Calculated properties

KMnVO4 (space group Cmcm) by r2SCAN+U => site magnetic moment (max.) 3.98 μB, magnetic polarization J 0.00 T, min(E_non-FM) − EFM -5 meV per magnetic atom
CoF2 (space group Fm-3m) by r2SCAN+U => site magnetic moment (max.) 2.71 μB, magnetic polarization J 0.00 T, min(E_non-FM) − EFM -10 meV per magnetic atom; vs experiment: CoF2 (rutile, P42/mnm): ordered moment = 2.57 μB (powder, for Co, neutron diffraction)
SrCoCl4 (space group I41/a) by r2SCAN+U => site magnetic moment (max.) 2.62 μB, magnetic polarization J 0.00 T, min(E_non-FM) − EFM -2 meV per magnetic atom
Fe6Li4O11 (space group P2_1) by r2SCAN meta-GGA => site magnetic moment (max.) 3.55 μB, magnetic polarization J 0.00 T, min(E_non-FM) − EFM -406 meV per magnetic atom
V2NaO4 (space group Pmm2) by r2SCAN+U (remark: the magnetic order is undecided) => site magnetic moment (max.) 1.39 μB, magnetic polarization J 0.42 T, min(E_non-FM) − EFM 0.0 meV per magnetic atom
Sr2MnMoO6 (space group P21/c) by r2SCAN+U+rVV10 => site magnetic moment (max.) 4.13 μB, magnetic polarization J 0.00 T, min(E_non-FM) − EFM -15 meV per magnetic atom; vs experiment: ordered moment = 4.17 μB (for Mn, 1.8 K, neutron powder diffraction)
Rb2MnClF4 (space group P4/mmm) by r2SCAN+U => site magnetic moment (max.) 3.22 μB, magnetic polarization J 0.00 T, min(E_non-FM) − EFM -77 meV per magnetic atom
OsMn2Si (space group F-43m) by r2SCAN meta-GGA => site magnetic moment (max.) 3.05 μB, magnetic polarization J 0.48 T, unsigned degree of spin polarisation at EF 100 %
Cr2Ba4S4I5 (space group I4/m) by r2SCAN+rVV10 => site magnetic moment (max.) 2.52 μB, magnetic polarization J 0.00 T, min(E_non-FM) − EFM -63 meV per magnetic atom
Cu5O2Cl6 (space group P-1) by r2SCAN+rVV10 => site magnetic moment (max.) 0.56 μB, magnetic polarization J 0.00 T
CrAlLaS4 (space group I-4) by r2SCAN+rVV10 => site magnetic moment (max.) 3.26 μB, magnetic polarization J 0.00 T, min(E_non-FM) − EFM -8 meV per magnetic atom
Cr3CsO8 (space group C2/m) by r2SCAN meta-GGA => site magnetic moment (max.) 2.23 μB, magnetic polarization J 0.00 T, min(E_non-FM) − EFM -14 meV per magnetic atom
MnLi2Cl4 (space group Fd-3m) by r2SCAN+rVV10 => site magnetic moment (max.) 4.28 μB, magnetic polarization J 0.00 T, min(E_non-FM) − EFM -3 meV per magnetic atom
Tc2TiO6 (space group C2/m) by r2SCAN meta-GGA => site magnetic moment (max.) 1.02 μB, magnetic polarization J 0.00 T, min(E_non-FM) − EFM -140.6 meV per magnetic atom
ULaO4 (space group R-3m) by DFT (PBE) => site magnetic moment (max.) 0.88 μB, magnetic polarization J 0.14 T, unsigned degree of spin polarisation at EF 100 %, min(E_non-FM) − EFM 0.0 meV per magnetic atom
ScFeNa2O4 (space group P2/m) by r2SCAN meta-GGA => site magnetic moment (max.) 3.92 μB, magnetic polarization J 0.00 T, min(E_non-FM) − EFM -16 meV per magnetic atom